First-principles data

Q: What does DFT (PBEsol) give for CeFe2Si2 (space group I4/mmm)?
A: The density of states within about 0.2 eV of the Fermi level is 1.102 states/eV per atom.

Task: estimate the r2SCAN meta-GGA result for tetragonal cadmium orthogermanate (space group I-42m).
Answer: density 5.305 g/cm³, mean distance to the nearest neighbour 1.881 Å, lattice constant a 5.388 Å, lattice constant c 7.794 Å and mean distance from the Cd site to its 4 nearest neighbours 2.193 Å
In experiments on Cd2GeO4 (olivine, Pnma), the density is 6.4 g/cm³ (direct density measurement).

Q: What does DFT (PBEsol) give for tetragonal Zr2ZnIn (space group I4/mmm)?
A: The density of states within about 0.2 eV of the Fermi level is 0.750 states/eV per atom, the mean Fermi velocity is 4.286 10⁵ m/s, the shear modulus (Hill average) is 44.46 GPa, the Young's modulus (Hill average) is 117.2 GPa, the elastic constant C11 is 151.9 GPa and the elastic constant C12 is 76.90 GPa.

Q: What does HSE06 hybrid DFT give for monoclinic SrZn2Bi2 (space group C2/m)?
A: The density of states within about 0.4 eV of the Fermi level is 0.055 states/eV per atom.

Task: estimate the mBEEF result for orthorhombic Ga2Al2N3P (space group Cmm2).
Answer: mean electron effective mass 0.24 electron masses

Task: estimate the DFT (PBEsol) result for trigonal Cd3HgZn2S6 (space group P3m1) (remark: without LO-TO splitting).
Answer: highest zone-center phonon frequency 327 cm⁻¹

Q: What does DFT (PBEsol) give for orthorhombic SiGeO4 (space group Pnc2)?
A: The volume is 8.5 Å³ per atom.

Task: estimate the r2SCAN meta-GGA result for ZrMoP (space group P-62m).
Answer: resistivity from phonons at 300 K (in the basal plane) 77.22 μΩ cm, resistivity from phonons at 300 K (along c) 33.24 μΩ cm, electron-phonon coupling constant λ 0.276 and electrons' mean free path at 300 K 5.727 nm

Task: estimate the r2SCAN+SOC result for tetragonal ZrTi2N3 (space group P4/nmm).
Answer: volume 10.5 Å³ per atom

Task: estimate the r2SCAN meta-GGA result for HfZrSn2S8 (space group I-4m2).
Answer: volume 23.7 Å³ per atom

Q: What does MS-PBEl give for cubic zirconium monocarbide (+1.5% (110) biaxial strain)?
A: The volume is 13.4 Å³ per atom.
As measured, unstrained ZrC (Fm-3m) has a volume of 12.98 Å³/atom (298 K, diffraction).

Q: What does PBE0 give for monoclinic Ba2SiGeO6 (space group P2_1)?
A: The calculated band gap is 6.51 eV.